Formula & Space group & System & Theory & Result & observed \\
\hline
NaCl-type YbS & - & - & LDA & volume 19.6 Å³/atom & volume = 22.87 Å³/atom (diffraction) \\
InGaAl2N4 & I-4 & +2.4% uniaxial strain along [100] & r2SCAN+D3(BJ)-ATM & strain energy Es 3.577 meV atom⁻¹; longitudinal stress in uniaxial tension (+) or compression (−) 4.225 GPa & - \\